DFT results

| crystal | space group | system | theory | remark | result | experiment |
|---|---|---|---|---|---|---|
| GeSi4 | I-4m2 | - | HSE06 hybrid DFT | - | volume 21 Å³ per atom | - |
| gold iridium sulfide (AuIrS2) | R-3m | +2% uniaxial strain along [0001] | DFT-LDA | - | calculated band gap 0.8 eV | - |
| ScAgAlSn | Pmmm | on the lattice of ScAgGaSn | WC | - | density of states within about 0.2 eV of the Fermi level 0.356 states/eV per atom; mean Fermi velocity 7.082 10⁵ m/s | - |
| rock salt strontium selenide | - | -1.2% biaxial strain in the (001) plane | HSE06+BSE | - | binding energy of the lowest direct exciton 0.289 eV; energy of the lowest bright exciton 3.348 eV; refractive index at 589 nm with excitons 2.504 | unstrained SrSe (Fm-3m): refractive index 2.22 (at 589 nm) |
| L10 VRh | - | - | DFT-LDA | - | lowest optical phonon at the zone centre (negative if imaginary) 181.4 cm⁻¹ | - |
| GaPO2S2 | P1 | - | r2SCAN meta-GGA | - | calculated band gap 3.5 eV | - |
| zirconium silicate | F-43m | - | HSE06 hybrid DFT | - | density 2.187 g/cm³; mean distance to the nearest neighbour 1.674 Å; lattice constant a 8.226 Å; mean distance from the Zr site to its 4 nearest neighbours 1.942 Å | ZrSiO4 (α, I41/amd): density 4.7 g/cm³ |
| AlB2-type NbB2 | P6/mmm | - | DFT (PBEsol) | - | resistivity at 300 K 8 μΩ cm | resistivity 12 μΩ cm (295 K, handbook value) |
| Ca-Cu-Sn compound CaCu4Sn | F-43m | - | PBEsol+D3(BJ) | - | volume 14 Å³ per atom | - |
| GeSi11 | P-4m2 | - | TPSS | - | calculated band gap 0.6 eV | - |
| Zr-Ti-Pt compound Zr2TiPt | P4/mmm | on the lattice of Zr2TiNi | EAM (force field) | - | lowest optical phonon at the zone centre (negative if imaginary) 123.2 cm⁻¹ | - |
| Cs2Au2Zn2TeSe3 | Cm | - | DFT (PBEsol) | - | calculated band gap 1.6 eV | - |
| Hf-Zr-Pd compound HfZrPd4 | Cmmm | - | DFT-LDA | doubtful: it includes the strain energy of another functional's geometry | energy of mixing from HfPd2 and ZrPd2 in the I4/mmm structure 0.095 meV/atom | - |
| BaMg4Sn2Si | P4/mmm | on the lattice of BaMg4Ge2Si | HSE06 hybrid DFT | without LO-TO splitting | highest zone-center phonon frequency 335 cm⁻¹ | - |
| potassium gallium bromide (K4GaBr5) | I4 | - | PET-OMat-S (machine-learned potential) | - | formation energy -1.6 eV per atom | - |
| tantalum zirconium titanium nitride (TaZr2TiN4) | Pmm2 | - | HSE06 hybrid DFT | - | calculated band gap 0.0 eV | - |